First-principles data

1. OII-HfO$_2$: DFT (PBEsol) cell volume per atom 10 Å^3/atom; vs experiment: HfO2 (P21/c): volume 11.53 Å³/atom (diffraction)
2. CsNaPtAs$_2$ in Cmcm, (1 0 0) surface, 13.6 Å film: rMS-RPBEl calculated E$_g$ (direct) 0.643 eV
3. Sc6NiGa5 in Cmmm, (010) surface, 6.9 Å film: r2SCAN meta-GGA (remark: doubtful: the result may have an error that comes from the set-up or the analysis) electron work function 4.2 eV
4. Ti$_2$CoPd in P4/mmm: r2SCAN meta-GGA unit-cell edge length a 2.905 angstrom, unit-cell edge length c 6.844 angstrom
5. InAlS$_2$ in C2/m, N$_{S}$ (2-fold site), 1 in 16: DFT (PBEsol) near-Fermi-level density of states (DOS, window half-width ≈ 0.4 eV) 0.102 states/eV per atom
6. Ag$_3$Al$_4$ in R3, neutral Al$_{i}$, 28-atom cell: r2SCAN meta-GGA largest displacement of a host atom 2.063 angstrom
7. ZnO in Pnma, (001) surface, 7.8 Å film: HSE06 hybrid DFT surface energy 0.5 J/m^2
8. NaCaCoH$_6$ in F$\bar{4}$3m, (1 1 0) surface, 7.3 Å film: HSEsol calculated E$_g$ (direct) 4.251 eV
9. Y$_6$PSe$_3$S$_2$ in C2/m, (0 1 0) surface, 17.7 Å film: BEEF-vdW near-Fermi-level density of states (DOS, window half-width ≈ 0.2 eV) 0.496 states/eV per atom
10. Sc$_2$BiSbTe$_6$ in Pm, two-dimensional structure, 1 layer: HSE06 hybrid DFT (remark: doubtful) ionization potential (IP) 6.1 eV
11. Sr$_3$PdP$_4$ in Immm, Na$_{Sr}$ (8-fold site), 1 in 12: BEEF-vdW (remark: doubtful: it includes the strain energy of another functional's geometry) substitutional energy 1.8 eV
12. ZrPdGe in Pnma: DFT (PBEsol) isotropic shear modulus μ (Hill approximation) 85.70 GPa, VRH Young's modulus 219.5 GPa, Poisson's ratio from the Hill-averaged bulk and shear moduli 0.281, longitudinal sound speed in the polycrystalline material 5.606 km s⁻¹, isotropic aggregate V$_S$ 3.096 km s⁻¹, Debye temperature Θ$_D$ from the average sound velocity 401.6 K
13. MnOF$_2$ in P2$_1$/c: SevenNet-0 (machine-learned potential) cell volume per atom 14 Å^3/atom
14. MgAgGaSe3 in Cm, I substituting for Se (next to 1 Ag, 2 Ga and 1 Mg), 16.7% I: HSE06 hybrid DFT calculated largest spacing between adjacent energy levels near the Fermi level 1.071 eV, calculated E$_{gap}$ (HOMO-LUMO) 0.000 eV
15. Nb5Mn in P4/mmm, (101) surface, 9.1 Å film: DFT (PBEsol) near-Fermi-level density of states (DOS, window half-width ≈ 0.2 eV) 1.071 states/eV per atom
16. In$_2$Al$_3$P$_5$ in C2, Sn$_{In}$, 1 in 6: r2SCAN meta-GGA calculated largest spacing between adjacent energy levels near the Fermi level 1.804 eV, calculated E$_{gap}$ (HOMO-LUMO) 0.000 eV
17. Ta$_2$Nb$_2$As$_5$P$_3$ in Cm, neutral As$_{Ta}$ (next to 4 As, 1 Nb, 4 P and 2 Ta), 36-atom cell, from the pure elements: optPBE-vdW E$_f$ 4.0 eV
18. Cs2Ti2TeSe3 in P1: HSE06 hybrid DFT calculated band gap E$_g$ 1.9 eV
19. Ga$_2$Al$_2$NP$_3$ in P1, neutral Ga$_{P}$ (site 2 of 3), 32-atom cell, from the pure elements: HSE06 hybrid DFT (remark: doubtful: it includes the strain energy of another functional's geometry) E$_f$ 3.2 eV
20. ZrTa2C3 in C2/c, (010) surface, 4.8 Å film: r2SCAN meta-GGA surface energy 3.4 J/m^2
21. CsRbHCl in R3m, neutral Va$_{H}$, 28-atom cell: optB88-vdW M$_{tot}$ per cell 1 μ_B, largest single-site spin moment (m$_{max}$) 0.129 μ_B
22. ZrTi$_6$Sb$_6$ in P6/mmm, (10$\bar{1}$1) surface, 4.3 Å film: vdW-DF2 (remark: doubtful: it includes the strain energy of another functional's geometry) surface energy 0.6 J/m^2
23. SrMgZn, (001)-oriented slab, about 8 Å thick (on the ordered crystal's own axes): LDA+U+SOC electron work function 2.5 eV
24. Cr$_2$ZnN in Cmcm: HSE06 hybrid DFT calculated band gap E$_g$ 0.0 eV